Simulation summary

r²SCAN+D4 gives NaCl-type NaI a cell volume per atom of 33.2 Å³/atom. In experiments on it, the volume is 33.90 Å³/atom (diffraction).

r²SCAN+D3 gives InBiBa₂S₅ [#36] a cell volume per atom of 27.2 Å³/atom. In experiments on InBiBa2S5 (Cmc21), the volume is 27.36 Å³/atom (293 K, diffraction).

LAK gives olivine FeLiPO₄ a cell volume per atom of 10.5 Å³/atom. As measured, it has a volume of 10.39 Å³/atom (293 K, diffraction).

RPBE gives NaBO₂ [#167] a cell volume per atom of 12.2 Å³/atom. Experiment gives NaBO2 (R-3c) a volume of 11.08 Å³/atom (diffraction).